DFT results

When 2H-SZn (uniaxially strained by +2.4% along [112̄0], zero transverse strain) is calculated with Stillinger-Weber (force field), the lowest Γ-point phonon frequency excluding acoustic modes (imaginary reported as negative) is 80.38 cm⁻¹.
When AlNiTi in No. 38 (uniaxial strain ε = +1% along [010]) is calculated with DFT (LDA), the DOS near E_F (about ±0.4 eV) is 1.005 states/eV per atom, the spin polarization near E_F is 5.12 %, the maximum spin magnetic moment on a single atom is 0.329 μB, the strain energy is 0.950 meV per atom and the uniaxial stress σ (positive in tension) is 2.502 GPa.
We ran PET-MAD-S 1.6 (machine-learned potential) on BSi₃Y₅ in No. 193 and found that its formation enthalpy is -0.7 eV per atom.
When PbBF4I in F-43m is calculated with DFT-PBE, the average volume per atom is 18 Å³/atom.
When Ba₄Hf₃O₁₀S₂Zr in No. 99 is calculated with DFT-PBE, the directionally averaged hole effective mass (harmonic mean) is 0.640 m0.
When KAlZr2O6 in Amm2 is calculated with DFT-PBEsol (remark: doubtful), the directionally averaged hole effective mass (harmonic mean) is 2.442 m0.
We ran DFT (LDA) on AgIn in No. 187 (uniaxial strain ε = -2% along [112̄0]) and found that its DOS near E_F (about ±0.2 eV) is 0.267 states/eV per atom, its average v_F is 11.76 10⁵ m/s, its strain energy is 0.770 meV per atom and its uniaxial stress σ (positive in tension) is -0.108 GPa.
We ran DFT-PBEsol on Cs2PdF6 in Fm-3m (on the lattice of Rb2PdF6) (remark: without LO-TO splitting) and found that its highest-frequency Γ mode without LO–TO splitting is 590 cm⁻¹.
We ran DFT-PBE on AgCl₂Na in No. 123 and found that its average volume per atom is 23 Å³/atom.
Measurements on NaMgBO3 (C2/c) find a volume of 10.02 Å³/atom (295 K, diffraction). We ran DFT-r2SCAN on NaMgBO3 in C2/c and found that its average volume per atom is 10 Å³/atom.
We ran DFT-r2SCAN on VMoH in Cm and found that its DOS near E_F (about ±0.2 eV) is 0.351 states/eV per atom and its average v_F is 5.746 10⁵ m/s.
When HfSnS4 in P3m1 is calculated with WC, the theoretical band-gap energy is 0.9 eV.
In the lab, unstrained Bi2GeTe4 (R-3m) shows a volume of 29.61 Å³/atom (diffraction). When Bi₂GeTe₄ in No. 160 (+3% (0001) biaxial strain) is calculated with optB88-vdW, the average volume per atom is 36 Å³/atom.
We ran PET-OMAD-S+D3(BJ) (machine-learned potential) on GeN₄SiTi in No. 6 and found that its formation enthalpy is -0.9 eV per atom.
When fcc Al is calculated with DFT (LDA) (remark: doubtful: it includes the strain energy of another functional's geometry), the total energy relative to the hexagonal close-packed (A3) phase is -37.18 meV per atom.
When LiNbO2 in P63/mmc (+1% biaxial strain in the (0001) plane) is calculated with WC, the lowest Γ-point phonon frequency excluding acoustic modes (imaginary reported as negative) is 65.08 cm⁻¹.
We ran PET-OMat-S (machine-learned potential) on cubic BiRb₃ in No. 225 (uniaxial strain ε = -0.75% along [111]) and found that its average volume per atom is 48 Å³/atom.
When Bi2In2Se3Te3 in Cm is calculated with PBEsol+D3(BJ) (remark: doubtful: it includes the strain energy of another functional's geometry), the formation enthalpy is -0.2 eV per atom.
We ran SevenNet-l3i5+D3(BJ) (machine-learned potential) on MoSSe in No. 187 and found that its lowest Γ-point phonon frequency excluding acoustic modes (imaginary reported as negative) is 16.88 cm⁻¹.
When 1T-PtS₂ in No. 164 (-3.6% (0001) biaxial strain, out-of-plane dimension fixed) is calculated with rev-vdW-DF2, the strain energy is 43.57 meV per atom and the mean biaxial stress (tension positive) is -11.30 GPa.
We ran DFT-PBEsol on O₆Pb₂TiZr in No. 99 (remark: doubtful) and found that its CBM effective mass is 0.82 m0.
When Ga₄HgS₈Zn in No. 5 is calculated with HSE06@PBE, the theoretical min. direct gap is 2.579 eV.
When CPbSiSn in No. 156 is calculated with rev-vdW-DF2, the formation enthalpy is 0.5 eV per atom.
We ran r2SCAN+D3(BJ) on BaF₄Sr in No. 123 (remark: doubtful) and found that its directionally averaged hole effective mass (harmonic mean) is 3.244 m0.